Computed values

According to MACE-MPA-0 (machine-learned potential), Mo$_{4}$W$_{2}$Ta$_{3}$ in P$\bar{3}$m1 has an elastic stiffness constant C$_{44}$ of 140.2 GPa, a polycrystalline Poisson's ratio ν (Hill average) of 0.343, a longitudinal sound velocity v$_{l}$ (polycrystalline) of 5.697 km s⁻¹, an isotropic aggregate V$_{S}$ of 2.785 km s⁻¹ and an elastic-constant Debye temperature T$_{D}$ of 365.8 K. According to DFT-PBEsol, CsH$_{3}$Cd$_{2}$S$_{2}$O$_{10}$ in C2/m (same cell size and shape as CsH$_{3}$Cu$_{2}$S$_{2}$O$_{10}$) has an isotropic shear modulus μ (Hill approximation) of 17.39 GPa, an E$_{Hill}$ of 44.31 GPa, a polycrystalline Poisson's ratio ν (Hill average) of 0.274, a longitudinal sound velocity v$_{l}$ (polycrystalline) of 3.608 km s⁻¹ and an isotropic aggregate V$_{S}$ of 2.013 km s⁻¹. At the DFT-PBEsol level, Mg5Zn3 in Cmmm shows a cell volume per atom of 19 Å3/atom. At the DFT-PBEsol level, Mg2SnSiN4 in I-42m shows a calculated band gap E$_{g}$ of 1.3 eV. At the r2SCAN-L level, Mo$_{4}$V$_{3}$ in I4/mmm shows a density of electronic states g(E) within roughly 0.2 eV on either side of the Fermi level of 0.631 states/eV per atom. At the BEEF-vdW level, Ni$_{2}$Pd$_{6}$Fe in Fmmm (biaxial ε$_{∥}$ = +2.4%, (001) plane) shows a total magnetic moment per atom of 0.7 μ_B/atom. At the r2SCAN+D3(BJ) level, C$_{20}$H$_{8}$N$_{2}$S$_{4}$ in P2$_{1}$ (P = 6 GPa) shows a cell volume per atom of 10 Å3/atom. Experiment gives C20H8N2S4 (P21) at ambient pressure a volume of 12.16 Å³/atom (298 K, diffraction). According to DFT-r2SCAN, Mg3Sc2Co2 in C2/m (-2.4% uniaxial strain along [001], other dimensions held) has a density of electronic states g(E) within roughly 0.2 eV on either side of the Fermi level of 0.583 states/eV per atom, a strain energy of 3.432 meV atom⁻¹ and a longitudinal stress in uniaxial tension (+) or compression (−) of -2.442 GPa.